Benchmark for pyroxene LiGe2VO6

Volume
- calculated, r2SCAN: 11.02 Å³/atom
- calculated, r²SCAN+U: 11.05 Å³/atom
- measured: 11.04 Å³/atom (diffraction)

Néel temperature
- calculated, r²SCAN+U: 19 K
- measured: 24.4 K (by nuclear magnetic resonance, on a single crystal)